First-principles data

## Si6Ge5Sn in #156, +2% [0001] uniaxial strain
PW91 results
computed bandgap energy: 0.0 eV

## yttrium trifluoride (YF3) in #167
DFT (PBEsol) results
remark: without LO-TO splitting
highest Γ-point phonon frequency: 589 cm-1
observed: YF3 (Pnma): highest zone-centre phonon 514 cm⁻¹ (295 K, polarized Raman)

## AgCuNiAl in #216
DFT-LDA results
density of states N(E) averaged over approximately EF ± 0.2 eV: 0.394 states/eV per atom
average Fermi velocity: 8.493 10⁵ m/s

## FeCl3, sheet
r2SCAN meta-GGA results
remark: not the ground state
maximum site-projected spin moment: 3.962 Bohr magnetons